DFT results

Task: estimate the r2SCAN meta-GGA result for Mg2Zn4Se4STe (No. 1).
Answer: lattice constant a 6.670 angstrom, length of lattice vector b 7.089 angstrom, cell parameter along the c axis 7.104 angstrom, density 4.478 g cm⁻³, nearest-neighbor distance averaged over all atoms 2.445 angstrom and average bond length from Mg to its 4 closest atoms 2.573 angstrom

Q: What does r2SCAN meta-GGA give for AlW4 (No. 87)?
A: The lattice constant a is 7.015 angstrom, the cell parameter along the c axis is 3.180 angstrom, the density is 16.18 g cm⁻³ and the nearest-neighbor distance averaged over all atoms is 2.686 angstrom.

Task: estimate the DFT (PBEsol) result for Cs2AgAuTe2 (No. 38).
Answer: lattice constant a 11.06 angstrom, length of lattice vector b 4.750 angstrom, cell parameter along the c axis 8.156 angstrom, density 6.400 g cm⁻³, nearest-neighbor distance averaged over all atoms 3.103 angstrom and average bond length from Au to its 3 closest atoms 2.731 angstrom

Task: estimate the r2SCAN meta-GGA result for AlB2-type TaB2 (No. 191) (-1% uniaxial strain along [11-20]).
Answer: lattice constant a 3.082 angstrom, cell parameter along the c axis 3.324 angstrom, density 12.37 g cm⁻³, nearest-neighbor distance averaged over all atoms 1.989 angstrom, distance from boron to the closest atom in its first coordination shell 1.769 angstrom and longest B–neighbour distance in the first coordination sphere 1.785 angstrom
In the lab, unstrained TaB2 (P6/mmm) shows a density of 12.4 g/cm³ (ceramic, bulk density). In the lab, unstrained TaB2 (hexagonal, P6/mmm) shows a = 3.078 Å.

Task: estimate the r2SCAN meta-GGA result for YCo4Ga (F-43m).
Answer: lattice constant a 6.952 angstrom, density 7.795 g cm⁻³, nearest-neighbor distance averaged over all atoms 2.599 angstrom, distance from cobalt to the closest atom in its first coordination shell 2.458 angstrom and longest Co–neighbour distance in the first coordination sphere 2.458 angstrom

Q: What does r2SCAN meta-GGA give for Sc6Bi2PS3 (C2/m)?
A: The lattice constant a is 6.782 angstrom, the length of lattice vector b is 11.70 angstrom, the cell parameter along the c axis is 6.725 angstrom, the density is 5.388 g cm⁻³, the nearest-neighbor distance averaged over all atoms is 2.670 angstrom and the lattice parameter β (conventional cell) is 109.7 deg.

Q: What does HSE06 hybrid DFT give for AgGaCl3Br (No. 1) (-2% uniaxial strain along [100])?
A: The lattice constant a is 6.232 angstrom, the cell parameter along the c axis is 6.755 angstrom, the density is 3.023 g cm⁻³, the nearest-neighbor distance averaged over all atoms is 2.291 angstrom, the distance from chlorine to the closest atom in its first coordination shell is 2.191 angstrom and the longest Cl–neighbour distance in the first coordination sphere is 2.196 angstrom.

Q: What does r2SCAN meta-GGA give for AuCu2SbS4 (No. 121) (+1% uniaxial strain along [001])?
A: The lattice constant a is 5.505 angstrom, the cell parameter along the c axis is 10.92 angstrom, the density is 5.760 g cm⁻³, the nearest-neighbor distance averaged over all atoms is 2.338 angstrom, the distance from gold to the closest atom in its first coordination shell is 2.495 angstrom and the longest Au–neighbour distance in the first coordination sphere is 2.495 angstrom.

Task: estimate the HSE06 hybrid DFT result for Lu3CuO6 (No. 2).
Answer: lattice constant a 3.473 angstrom, length of lattice vector b 5.319 angstrom, cell parameter along the c axis 6.804 angstrom, density 9.252 g cm⁻³, nearest-neighbor distance averaged over all atoms 2.006 angstrom and distance from oxygen to the closest atom in its first coordination shell 1.824 angstrom

Task: estimate the r2SCAN meta-GGA result for CaCdGe (No. 129).
Answer: lattice constant a 4.401 angstrom, cell parameter along the c axis 7.346 angstrom, density 5.254 g cm⁻³, nearest-neighbor distance averaged over all atoms 2.925 angstrom and average bond length from Ge to its 9 closest atoms 3.022 angstrom

Task: estimate the r2SCAN meta-GGA result for CoPt2Ni (No. 10) (+2.4% biaxial strain in the (001) plane).
Answer: lattice constant a 4.639 angstrom, length of lattice vector b 2.774 angstrom, cell parameter along the c axis 4.625 angstrom, density 15.17 g cm⁻³, nearest-neighbor distance averaged over all atoms 2.627 angstrom and distance from platinum to the closest atom in its first coordination shell 2.627 angstrom

Task: estimate the HSE06 hybrid DFT result for Sr2Sc3InO8 (No. 8) (+0.75% biaxial strain in the (100) plane).
Answer: lattice constant a 10.43 angstrom, length of lattice vector b 3.223 angstrom, cell parameter along the c axis 10.71 angstrom, density 5.099 g cm⁻³, nearest-neighbor distance averaged over all atoms 2.157 angstrom and distance from oxygen to the closest atom in its first coordination shell 2.037 angstrom

Task: estimate the DFT (PBEsol) result for ScGaAlN3 (No. 44) (-1.5% uniaxial strain along [010]).
Answer: lattice constant a 3.013 angstrom, length of lattice vector b 4.277 angstrom, cell parameter along the c axis 8.995 angstrom, density 5.264 g cm⁻³, nearest-neighbor distance averaged over all atoms 2.069 angstrom and distance from nitrogen to the closest atom in its first coordination shell 2.043 angstrom

Task: estimate the r2SCAN meta-GGA result for MgZn4S3Te2 (No. 44) (-1% uniaxial strain along [100]).
Answer: lattice constant a 4.014 angstrom, length of lattice vector b 4.084 angstrom, cell parameter along the c axis 28.75 angstrom, density 4.491 g cm⁻³, nearest-neighbor distance averaged over all atoms 2.432 angstrom and distance from tellurium to the closest atom in its first coordination shell 2.596 angstrom

Q: What does r2SCAN+rVV10 give for Sn3O4 (No. 14)?
A: The lattice constant a is 8.146 angstrom, the length of lattice vector b is 4.844 angstrom, the cell parameter along the c axis is 5.751 angstrom, the density is 6.172 g cm⁻³, the nearest-neighbor distance averaged over all atoms is 2.065 angstrom and the lattice parameter β (conventional cell) is 94.88 deg.

Task: estimate the r2SCAN+D3(BJ) result for Hf2PSe2 (No. 166).
Answer: lattice constant a 3.695 angstrom, cell parameter along the c axis 27.66 angstrom, density 8.317 g cm⁻³ and nearest-neighbor distance averaged over all atoms 2.629 angstrom

Q: What does r2SCAN meta-GGA give for Al2NP (P3m1) (at 4.5 GPa)?
A: The lattice constant a is 3.430 angstrom, the cell parameter along the c axis is 17.02 angstrom, the density is 2.843 g cm⁻³, the nearest-neighbor distance averaged over all atoms is 2.015 angstrom, the distance from phosphorus to the closest atom in its first coordination shell is 2.219 angstrom and the longest P–neighbour distance in the first coordination sphere is 2.337 angstrom.

Q: What does HSE06 hybrid DFT give for Ga4Al3PAs6 (No. 160) (-3% uniaxial strain along [0001])?
A: The lattice constant a is 4.021 angstrom, the cell parameter along the c axis is 66.48 angstrom, the density is 4.497 g cm⁻³, the nearest-neighbor distance averaged over all atoms is 2.411 angstrom, the distance from gallium to the closest atom in its first coordination shell is 2.344 angstrom and the longest Ga–neighbour distance in the first coordination sphere is 2.450 angstrom.

Q: What does r2SCAN meta-GGA give for Sr2TaNbO7 (No. 8) (-1.5% biaxial strain in the (001) plane)?
A: The lattice constant a is 6.794 angstrom, the length of lattice vector b is 10.16 angstrom, the cell parameter along the c axis is 5.749 angstrom, the density is 4.795 g cm⁻³, the nearest-neighbor distance averaged over all atoms is 1.963 angstrom and the distance from strontium to the closest atom in its first coordination shell is 2.415 angstrom.

Q: What does r2SCAN meta-GGA give for CuAl2-type Ta2Ni (+3% biaxial strain in the (001) plane)?
A: The lattice constant a is 6.374 angstrom, the cell parameter along the c axis is 4.742 angstrom, the density is 14.50 g cm⁻³, the nearest-neighbor distance averaged over all atoms is 2.574 angstrom, the distance from nickel to the closest atom in its first coordination shell is 2.371 angstrom and the longest Ni–neighbour distance in the first coordination sphere is 2.676 angstrom.
Experimentally, unstrained Ta2Ni (I4/mcm) has a = 6.216, c = 4.872 Å (diffraction).

Task: estimate the r2SCAN meta-GGA result for Al2GeS (I-42d).
Answer: lattice constant a 5.563 angstrom, cell parameter along the c axis 11.32 angstrom, density 3.009 g cm⁻³ and nearest-neighbor distance averaged over all atoms 2.420 angstrom

Task: estimate the r2SCAN meta-GGA result for Hg2Mg4SeTe5 (No. 156) (-1.6% uniaxial strain along [11-20]).
Answer: lattice constant a 4.563 angstrom, cell parameter along the c axis 22.30 angstrom, density 5.079 g cm⁻³, nearest-neighbor distance averaged over all atoms 2.749 angstrom, distance from tellurium to the closest atom in its first coordination shell 2.777 angstrom and longest Te–neighbour distance in the first coordination sphere 2.841 angstrom

Task: estimate the r2SCAN meta-GGA result for wurtzite ZnSe (No. 186).
Answer: lattice constant a 3.999 angstrom, cell parameter along the c axis 6.571 angstrom, density 5.267 g cm⁻³, nearest-neighbor distance averaged over all atoms 2.453 angstrom, distance from zinc to the closest atom in its first coordination shell 2.453 angstrom and longest Zn–neighbour distance in the first coordination sphere 2.458 angstrom
When ZnSe (P63mc) is measured, a = 4, c = 6.54 Å (hexagonal) and the density is 5.26 g/cm³ (wurtzite, 300 K).

Q: What does r2SCAN meta-GGA give for FePd2Pt (No. 69)?
A: The lattice constant a is 5.468 angstrom, the length of lattice vector b is 5.467 angstrom, the cell parameter along the c axis is 7.761 angstrom, the density is 13.28 g cm⁻³, the nearest-neighbor distance averaged over all atoms is 2.734 angstrom and the average bond length from Pt to its 12 closest atoms is 2.737 angstrom.